Within GW (G0W0 from PBE), trigonal ordered MoSe1.5Te0.5 (space group P3m1) (biaxially strained by -0.8% in the (0001) plane) is found to have a computed E_gap of 1.0 eV. Measurements on MoSe1.5Te0.5 (alloy, P63/mmc) find an optical gap of 1.42 eV (1 layer, photoluminescence peak).
Within PBE0@PBE, orthorhombic ordered WS0.5Se1.5 (space group Pmn21) (biaxially strained by -0.75% in the (001) plane) is found to have a computed E_gap of 1.9 eV.
Within HSEsol, orthorhombic titanium orthosilicate (space group Cmmm) is found to have a computed E_gap of 2.6 eV.
Within PBE, monoclinic Al3Sc2Y3N8 (space group Cm) is found to have a computed E_gap of 0.6 eV.
orthorhombic Na6Cl5I (space group Cmmm) (biaxially strained by +1.5% in the (001) plane) was studied in LDA, where its computed E_gap equals 4.2 eV.
chalcopyrite silver gallium telluride was studied in HSE06@PBE, where its computed E_gap equals 0.9 eV. Experiment gives it a band gap of 1.32 eV.
Within LAK, a 2D form of BiSnSbTe4 is found to have a computed E_gap of 0.9 eV.
CsCl-type TaRu was studied in BLYP, where its computed E_gap equals 0.0 eV.